With r²SCAN, we obtain for SrSiO₃ (space group Pm3̄m, cubic) a volume per atom of 9.8 Å^3/atom. When SrSiO3 (C2/c) is measured, the volume is 14.87 Å³/atom (293 K, diffraction). With r²SCAN, we obtain for Ag₄AuPdLa₂ (space group P1, triclinic) (ordered, space group P1, 33% unlike pairs) a volume per atom of 21.6 Å^3/atom. With MACE-MPA-0 (machine-learned potential), we obtain for FeGe₂SeTe₂ (space group C2/m, monoclinic) a volume per atom of 23.5 Å^3/atom. With PET-OMat-S (machine-learned potential), we obtain for MoO3 (space group P6/mmm) a volume per atom of 10.9 Å^3/atom. Experimentally, MoO3 (Pnma) has a volume of 12.68 Å³/atom (293 K, diffraction).